Calculations on HfPtSe4 [C2/m] ((100)-plane biaxial strain: +3.6%) with PBE+D3(BJ) yield an a of 12.92 Å, a b of 3.848 Å, a cell parameter along the c axis of 6.349 Å, a ρ_calc of 8.132 g/cc, a ⟨dNN⟩ of 2.590 Å and a minimum first-shell distance around Se of 2.570 Å. Calculations on GdIrC4 [Pbam] with PBE+U yield an a of 8.247 Å, a b of 11.91 Å and a cell parameter along the c axis of 3.347 Å. Calculations on Pb3HgSe4 [R-3m] with r2SCAN yield an a of 4.305 Å, a cell parameter along the c axis of 41.71 Å, a ρ_calc of 8.468 g/cc and a ⟨dNN⟩ of 3.015 Å. With PBE, we obtain for NiAs-type CrSe (remark: not the ground state) an a of 3.770 Å, a cell parameter along the c axis of 6.116 Å, a ρ_calc of 5.778 g/cc, a ⟨dNN⟩ of 2.660 Å, a minimum first-shell distance around Se of 2.660 Å and a maximum first-shell Se–neighbour separation r_max of 2.660 Å. When it is measured, a = 3.71, c = 6.03 Å (diffraction) and the density is 6.1 g/cm³.